Calculated properties

Formula	Symmetry	Case	experiment	Theory	Volume [Å³ per atom]
antiperovskite Lu$_3$AlC	Pm-3m, #221	-	-	SevenNet-l3i5 (machine-learned potential)	21
orthorhombic SrLaLiSTe$_2$	Cmcm, #63	-	-	r²SCAN	30
ZnSe	-	-	volume 22.55 Å³/atom (diffraction)	Stillinger-Weber (force field)	23
rhombohedral MgCdGe$_2$P$_4$	R3m, #160	SL with (m, n) = (1, 1)	-	r²SCAN	23
orthorhombic In$_3$Ga$_3$As$_2$Sb$_4$	C222, #21	SL with (m, n) = (1, 1)	-	r²SCAN	24
triclinic Zn$_2$SnPbPBi$_2$Sb	P1, #1	SL with (m, n) = (1, 1)	-	GGA-PBEsol	31
K2TaNbO6	R3m	1 + 1 superlattice	-	HSE	13
tetragonal La$_2$FeRuGe$_2$	P-4m2, #115	SL with (m, n) = (1, 1)	-	r²SCAN	21